Computed values

| crystal | symmetry | system | method | calculated band gap [eV] | experimental value |
|---|---|---|---|---|---|
| GaAlO3 | R-3 | - | GGA-PBEsol | 3.7 | GaAlO3 (alloy, R-3c): band gap = 6.45 eV (film, XPS energy-loss onset) |
| intermetallic WNb₅ | P2/m, monoclinic | - | AM05 | 0.0 | - |
| Ti3Cr2N5 | C2/m | +1.6% biaxial strain in the (010) plane, other dimensions held | GGA-PBE | 0.0 | - |
| In₃Al₂P₃As₂ | Cm, monoclinic | (001) biaxial strain, ε = -0.75% | GGA-PBEsol | 0.9 | - |
| W2S3Te | P3m1 | P3m1 order with 20% unlike pairs | r²SCAN | 0.6 | - |
| Hf₃Mo₃C₂N₄ | P3m1, trigonal | +1.5% biaxial (112̄0) strain at constant perpendicular cell length | revPBE | 0.0 | - |
| In₆P₅As | C222, orthorhombic | (001) biaxial strain, ε = -2.4% | HSE06@PBE | 1.1 | - |
| hafnium tungsten nitride HfWN₂ | P6̄m2, hexagonal | +4.5% [0001]/[112̄0] shear strain | GGA-PBEsol | 0.0 | - |
| tin hydride SnH₂ | Fm3̄m, cubic | - | GGA-PBE | 0.0 | - |
| Ga₂AlPAs₂ | I4̄m2, tetragonal | ε_[100] = -0.75%, uniaxial | PBE0@PBE | 2.7 | - |
| YLuSi₂O₇ | C2, monoclinic | - | r²SCAN | 5.3 | - |
| ZnCr2O4 | Fd-3m | spins ferromagnetic | HSE03 | 3.8 | - |
| tungsten tin carbide W₃SnC | Pm3̄m, cubic | - | vdW-DF2 | 0.0 | - |
| GeSi₇ | Pm, monoclinic | - | GFN1-xTB (tight binding) | 0.5 | - |
| HfTiO4 | I-4m2 | - | r²SCAN | 2.6 | HfTiO4 (orthorhombic, Pbcn): optical gap = 3.42 eV (film, annealed, indirect allowed transition, XPS Hf:Ti 0.38:0.62, optical absorption) |
| titanium niobium nitride Ti₃NbN₄ | P4/mmm, tetragonal | - | GGA-PBEsol | 0.0 | - |